DFT results

crystal, space group, case, theory, remark, result, experimental value
Ru2IrCo, #156, biaxially strained by +1% in the (0001) plane, DFT-r2SCAN, -, net magnetic moment μ 0.52 μ_B/atom, -
cassiterite (SnO2), -, biaxially strained by -3% in the (001) plane, rigid-ion Morse (force field), -, volume per atom 11.5 Å^3/atom, unstrained SnO2 (P42/mnm): volume = 11.92 Å³/atom (diffraction)
MoVSe4, P-6m2, -, rev-vdW-DF2, doubtful: it includes the strain energy of another functional's geometry, heat of formation -0.70 eV atom⁻¹, -
KMgSb, #129, -, GW (G0W0@PBE), -, calculated E_g 2.17 eV, -
ordered AlAs0.25Sb0.75, #8, -, GLLB-SC, -, calculated E_g 1.66 eV, -
Zn3S2Se, #8, uniaxial [100] strain of -2.4%, Stillinger-Weber (force field), -, strain energy 3.483 meV/atom; stress along the uniaxial loading direction (positive for tension) -2.185 GPa, -
NbWMo2S8, #25, biaxially strained by -1% in the (010) plane, PBE+D3(BJ), -, volume per atom 17.3 Å^3/atom, -
PbSnF4, R-3m, -, DFT-PBE, -, volume per atom 17.8 Å^3/atom, -
β-Si3N4, -, at 4 gigapascals, GFN1-xTB (tight binding), -, volume per atom 11.1 Å^3/atom, "Si3N4 (P63/m) at ambient pressure: volume = 10.39 Å³/atom (150 K, diffraction)"
Pb2BiNbO6, #123, -, DFT-r2SCAN, -, volume per atom 15.2 Å^3/atom, -
ordered Mg0.5Zn0.5O, #156, biaxially strained by +2% in the (10-10) plane, rigid-ion Morse (force field), -, volume per atom 12.0 Å^3/atom, -
Ni5In4Sn, #8, -, DFT-r2SCAN, -, mass density 8.742 g/cm3; avg. NN distance r_NN 2.556 Å; unit-cell parameter a 17.57 Å; cell length b 3.025 Å; unit-cell edge length c 6.229 Å; conventional-cell β 90.14 deg, -
L12 Ni3Fe, Pm-3m, -, DFT-PBEsol, -, unit-cell parameter a 3.487 Å; mass density 9.086 g/cm3; avg. NN distance r_NN 2.465 Å; d_min(Ni–first shell) 2.465 Å; d_max from Ni to its first coordination shell 2.465 Å, a = 3.545 Å (295 K)
Si7C, #8, -, DFT-PBEsol, -, volume per atom 17.2 Å^3/atom, -
pyrite TiO2, -, -, rigid-ion Morse (force field), -, volume per atom 9.9 Å^3/atom, TiO2 (P42/mnm): volume = 10.41 Å³/atom (diffraction)
MoNiSi2, #123, -, DFT-PBEsol, -, mass density 7.048 g/cm3; avg. NN distance r_NN 2.532 Å; unit-cell parameter a 3.999 Å; unit-cell edge length c 3.106 Å; Mo-site bond length averaged over the 12 nearest neighbours 2.630 Å, -
CsCuI3, #194, -, r2SCAN+rVV10, doubtful: it includes the strain energy of another functional's geometry, heat of formation -1.01 eV atom⁻¹, -
MoAs, #109, -, revPBE, doubtful: it includes the strain energy of another functional's geometry, heat of formation -0.13 eV atom⁻¹, -
CsRb2VF7, #127, -, DFT-r2SCAN, -, net magnetic moment μ 0.09 μ_B/atom, -
Cu, Fm-3m, -, RPBE, -, second-order elastic constant C44 72.37 GPa; VRH Poisson's ratio 0.332; aggregate compressional wave velocity V_P 4.681 km s⁻¹; v_t (polycrystal) 2.348 km s⁻¹; Debye temperature from elastic constants 338.6 K, "C44 = 75.1 GPa (A1, single crystal, 298 K, adiabatic), Poisson's ratio = 0.33 (fcc, polycrystal), longitudinal speed of sound = 5 km/s (298 K), transverse speed of sound = 2325 m/s (298 K, annealed), Debye temperature = 315 K (3-layer polytype, calorimetric, fitted where Cm = half of 3R)"
Ag2PbGeTe4, #40, -, DFT-PBEsol, -, volume per atom 29.8 Å^3/atom, -
MgLiSn, #216, uniaxial [111] strain of +1%, DFT (LDA), -, density of states N(E) averaged over approximately E_F ± 0.2 eV 0.423 states/eV per atom; avg. Fermi velocity v_F 8.466 10⁵ m/s; strain energy 0.305 meV/atom; stress along the uniaxial loading direction (positive for tension) 0.475 GPa, -
La2NiS4, I4/mmm, -2% uniaxial strain along [001], MACE-MPA-0 (machine-learned potential), -, volume per atom 22.5 Å^3/atom, -
TiNbCrN3, #164, "P-3m1 ordering, 0% unlike pairs", DFT-HSE06, -, net magnetic moment μ 0.40 μ_B/atom, -
ZrSn3S8, -, "sheet, -1.2% biaxial strain in its plane", DFT-PBEsol, -, calculated smallest direct gap 1.232 eV, -
BN, -, "2D sheet, both in-plane lattice constants changed by +1.5%", non-SCC DFTB+LJ (tight binding), without LO-TO splitting, highest optical phonon frequency at Γ 1288 1/cm, -
Fe2Co3Ni3, #115, "-2.4% biaxial strain parallel to (001), zero out-of-plane strain", DFT-PBEsol, -, net magnetic moment μ 1.46 μ_B/atom, -
Sn3SiO8, P2, +2% uniaxial strain along [100], rigid-ion Morse (force field), -, volume per atom 11.0 Å^3/atom, -
PbAl2HfO6, P4/mmm, at 2 GPa, RPBE, -, conduction-band effective mass 0.51 m₀, -
ZrPtS4, C2/m, -0.8% uniaxial strain along [001], rVV10, -, harmonic mean of the directional hole effective masses 0.899 m₀; strain energy 0.390 meV/atom; stress along the uniaxial loading direction (positive for tension) -0.685 GPa, -
cubic AlP, -, biaxially strained by -1.2% in the (110) plane, PET-MAD-S 1.6 (machine-learned potential), -, volume per atom 20.2 Å^3/atom, -
BiGaAl2Sb4, #115, lattice fixed to that of InGaAl2Sb4, DFT-HSE06, -, calculated E_g 0.41 eV, -